- CoRh6Ag (P4/mmm): PBEsol (remark: not the ground state) compression modulus 250 GPa
- Sc3BiN (Pm-3m), using the Sc3InN cell parameters: MS2 density of states within about 0.2 eV of the Fermi energy 0.834 states/eV per atom
- Pb7SSe5Te (R3m): r2SCAN volume per atom 29.8 Å³ per atom
- O1-NiO2 (P-3m1), -1.6% uniaxial strain along [1-100]: r2SCAN+D3(BJ) strain energy Es 2.854 meV atom⁻¹, tension-positive uniaxial stress -5.794 GPa
- Fe3Pt2Ni3 (P-4m2): EAM (force field) compression modulus 183 GPa
- Zr2RhCo (R-3m): PBEsol net magnetic moment μ 0.00 μB per atom
- UGeSe (I4/mmm), +1.5% [001] uniaxial strain: LDA density of states within about 0.2 eV of the Fermi energy 1.835 states/eV per atom, degree of spin polarisation around EF 71.86 %, highest spin magnetic moment among all atomic sites 1.617 μB; vs experiment: unstrained UGeSe (UGeTe type, I4/mmm): ordered moment 0.3 μB (for U)
- C8H18N2Te4 (C2/m), pressure: 1 GPa: HSE06+D3(BJ) calculated bandgap energy 0.97 eV
- MgCdZn4O6 (Cm): HSE06 ρ_calc 5.405 g/cm3, average nearest-neighbor distance 1.994 Å, cell parameter a 5.749 Å, b-axis length 9.959 Å, c-axis length 5.304 Å, interaxial angle β in the conventional cell 90.06 degrees
- YCu2Bi2Te2O4 (I4/mmm): rev-vdW-DF2 density of states within about 0.4 eV of the Fermi energy 0.169 states/eV per atom
- YbPt (Pm-3m), +2.4% equibiaxial strain in (111): PBEsol (remark: 4f levels left out) calculated bandgap energy 0.00 eV
- CdBi2O4 (C2/m): HSE06+BSE binding energy of the first direct exciton 0.306 eV, n at 589 nm including e–h interaction 2.618
- La5TiSe4 (I4/m): PET-OMat-S (machine-learned potential) polycrystalline shear modulus in the Voigt-Reuss-Hill approximation 19.78 GPa, isotropic Young's modulus in the Voigt–Reuss–Hill (VRH) scheme 52.93 GPa, elastic stiffness c11 93.95 GPa, elastic stiffness c12 36.37 GPa, elastic stiffness c13 27.21 GPa, elastic stiffness c33 122.2 GPa
- Ba2ScTaO6 (P4/mmm): LDA calculated bandgap energy 0.99 eV; vs experiment: Ba2ScTaO6 (Fm-3m): band gap 4.66 eV (powder, diffuse reflectance)
- As2S3 (R-3c): PBEsol volume per atom 21.6 Å³ per atom; vs experiment: As2S3 (P21/c): volume 23.38 Å³/atom (diffraction)
- CsIBr (C2/m), C2/m-ordered, unlike-pair fraction 50%: PBEsol energy difference ΔE with respect to the Cm arrangement having 100% dissimilar-atom pairs -46.64 meV atom⁻¹